Calculated properties

Calculations on a sheet of 2H-WSSe [P6$_3$mc] (2 layers) with LDA yield a computed smallest direct gap of 1.213 eV. When WSSe (alloy, P63/mmc) is measured, the optical gap is 1.77 eV (1 layer, micro-photoluminescence peak). With HSE06, we obtain for MgZn$_3$S$_2$Se$_2$ [P3m1] a computed smallest direct gap of 2.549 eV. Calculations on a neutral Al vacancy defect in elpasolite K$_2$NaAlF$_6$ (40-atom cell) with PBE+D3 yield a net spin moment of the cell of 3 μB and a largest spin moment on one atom of 0.371 μB. Calculations on ZnTe with bond-order (force field) yield a shear modulus (Hill average) of 21.03 GPa, a Young's modulus (Hill average) of 56.32 GPa, an elastic constant C11 of 78.28 GPa, an elastic constant C12 of 48.35 GPa, an elastic constant C44 of 26.42 GPa and a Poisson's ratio (Hill average) of 0.339. Experiment gives it a shear modulus of 23.5 GPa, a Young's modulus of 64 GPa (zincblende, isotropic polycrystal average), a C11 of 71.5 GPa (cubic, single crystal, 298 K), a C12 of 42.3 GPa, a C44 of 31.1 GPa (cubic, single crystal, 298 K) and a Poisson's ratio of 0.3. With revPBE, we obtain for the (010) facet of ZrP$_2$ [Pnma] (7.0 Å film) (remark: doubtful: it includes the strain energy of another functional's geometry) a surface energy of 1.22 J/m2. With PBE, we obtain for the (110) surface of zinc-blende AlP [F-43m] (3.9 Å film) an electron affinity of 3.81 eV. Calculations on P on the Sb site in cuprostibite (Cu$_2$Sb) (1 in 8) with PBE yield a substitution energy of 0.28 eV. Calculations on ordered MgTe$_{0.25}$Se$_{0.75}$ [P$\bar{4}$3m] with HSE06@PBE yield a computed band gap of 2.89 eV. Calculations on a neutral Si-on-Ge antisite (site 3 of 9) in ordered Ge$_{0.75}$Si$_{0.25}$ [P3m1] (36-atom cell, Ge-rich) with r2SCAN yield a formation energy of -0.10 eV. Calculations on the (110) facet of CdSnS$_2$ [P4/mmm] (11.1 Å film) with PBEsol yield a mean distance to the nearest neighbour of 2.649 Å, a distance between the film's outermost nuclei of 8.597 Å and a shortest distance between two atoms of 2.601 Å. With PBE, we obtain for a neutral O interstitial defect in Cu$_2$Al$_3$ [P$\bar{3}$m1] (30-atom cell, Cu-rich) a formation energy of -2.49 eV. With PBEsol, we obtain for LaTh$_2$Ir$_3$Cd$_3$ [Amm2] a volume of 21.9 Å³/atom. With r2SCAN, we obtain for Si on the Ga site (site 2 of 2) in ordered Ga$_{0.5}$Al$_{0.5}$As [P1] (1 in 8) a lattice constant a of 4.033 Å, a lattice constant b of 6.920 Å, a lattice constant c of 6.929 Å, a mean distance from the doped site to its 4 nearest neighbours of 2.400 Å and a change in volume per atom of -0.030 %. Calculations on Cd$_3$HgZn$_4$Se$_8$ [R3m] with LDA yield a computed band gap of 0.47 eV. Calculations on La$_2$Ir$_2$I [P6$_3$/mmc] with PBE yield a lattice constant a of 4.368 Å and a lattice constant c of 17.74 Å. Calculations on the (100) facet of TaNO [C2/m] (6.2 Å film) with LDA yield an electron affinity of 5.27 eV. Calculations on a neutral P vacancy defect (site 1 of 2) in ordered AlP$_{0.75}$As$_{0.25}$ [Amm2] (32-atom cell, from the pure elements) with PBEsol (remark: doubtful: it includes the strain energy of another functional's geometry) yield a formation energy of 4.08 eV. Calculations on the (100) facet of epsilon-Ti$_2$N (12.3 Å film) with PBEsol yield a surface energy of 3.10 J/m2. With r2SCAN+SOC, we obtain for Th$_2$Cu [I4/mcm] a density of states within about 0.4 eV of the Fermi level of 1.067 states/eV per atom. Calculations on the (11$\bar{2}$0) facet of wurtzite InSb (7.0 Å film) with PET-OMat-S (machine-learned potential) yield a surface energy of 0.33 J/m2. Calculations on NiPb3P4 [I-42m] with PBE yield a lattice constant a of 5.926 Å, a lattice constant c of 11.91 Å, a density of 6.387 g/cm³, a mean distance to the nearest neighbour of 2.387 Å and a shortest distance between two atoms of 2.186 Å. Calculations on a sheet of ordered SnS$_{0.5}$Se$_{0.5}$ [P2$_1$/m] (2 layers) with HSE06@PBE yield a computed smallest direct gap of 1.403 eV. With PBE, we obtain for Ge2SiN4 [Cc] a lattice constant a of 6.788 Å, a lattice constant b of 9.527 Å, a lattice constant c of 5.835 Å, a density of 4.955 g/cm³, a mean distance to the nearest neighbour of 1.794 Å and a β of the conventional cell of 125.4 °. Calculations on a neutral Mo vacancy in WMoS2Se2 [P3m1] (24-atom cell) with r2SCAN+rVV10 (remark: doubtful: the moment doesn't fit the electron count, so bands are partly filled on this k-mesh) yield a net spin moment of the cell of 1.875 μB and a largest spin moment on one atom of 0.275 μB.